Simulation summary

compound, symmetry, case, experiment, theory, remark, result
CdGaSbSe, R3m, -, -, r²SCAN+SOC, -, hole mass (harmonic mean over directions) 0.068 m_e
Cu3AgAl4O8, R-3m, -, -, r²SCAN+D4, -, hole mass (harmonic mean over directions) 1.050 m_e; highest zone-centre vibration of the computed cell 765.6 cm⁻¹; energy of mixing from CuAlO2 and AgAlO2 in the R-3m structure 13.23 meV/atom
HfZr2S2Se4, Cm, -, -, HSE06+D3(BJ), -, hole mass (harmonic mean over directions) 0.297 m_e
Mg2MnSe3, Imm2, -, -, optPBE-vdW, not the ground state; doubtful, hole mass (harmonic mean over directions) 0.513 m_e
CdI2-type SiS2, P-3m1, "sheet, 1 layer", -, r²SCAN+rVV10, -, hole mass (harmonic mean over directions) 0.329 m_e
Te2Se, R3m, "sheet, 1 layer", -, TASK, -, hole mass (harmonic mean over directions) 0.632 m_e
Cs3K3TeS2Se3, R3, -, -, DFT (PBEsol), doubtful, hole mass (harmonic mean over directions) 2.814 m_e
MnAs2F12, P-1, -, -, rVV10, doubtful, hole mass (harmonic mean over directions) 4.694 m_e
ordered Cd0.8Hg0.2Te, Cm, -, -, WC, -, hole mass (harmonic mean over directions) 0.085 m_e
ordered HfS1.5Se0.5, Pm, -, -, optB88-vdW, -, hole mass (harmonic mean over directions) 0.336 m_e
Cs2GeBr3Cl2I, Cm, -, -, DFT-LDA, -, hole mass (harmonic mean over directions) 0.827 m_e
α-manganese(II) sulfate, -, -, "ordered moment = 4.8 μB (for Mn, at 4.2 K, by neutron diffraction, on a polycrystal)", mBJ, -, hole mass (harmonic mean over directions) 1.721 m_e; largest spin moment on one atom 4.628 μB
ReO3-type scandium trifluoride, -, -, -, DFT (PBEsol), doubtful, hole mass (harmonic mean over directions) 3.372 m_e
LaTaN2O, Fmmm, -, -, DFT (PBEsol), -, hole mass (harmonic mean over directions) 0.296 m_e; median energy of the optical transitions 3.779 eV
BaSbSe2F, P21/c, "sheet, 2 layers", -, rVV10, doubtful, hole mass (harmonic mean over directions) 0.553 m_e
Mg6Se4TeS, Cm, -, -, DFT (PBEsol), -, hole mass (harmonic mean over directions) 0.541 m_e; shear modulus (Hill average) 14.80 GPa; Young's modulus (Hill average) 40.18 GPa; highest zone-centre vibration of the computed cell 335.7 cm⁻¹; energy of mixing from Mg3Se2Te and Mg3Se2S in the P3m1 structure 1.861 meV/atom; Poisson's ratio (Hill average) 0.357